Simulation summary

- PbBi₂TiO₆ in R3: r2SCAN+rVV10 volume 14.7 Å³/atom
- Pd₂Au₂Zn in I4/mmm: PET-OMAD-S (machine-learned potential) volume 15.1 Å³/atom
- beta-strontium aluminate in P6₃22: MS2 volume 14.0 Å³/atom [experiment: SrAl2O4 (P21): volume 13.71 Å³/atom (diffraction)]
- PtNiGeSi in Pmc2₁: AM05 volume 13.9 Å³/atom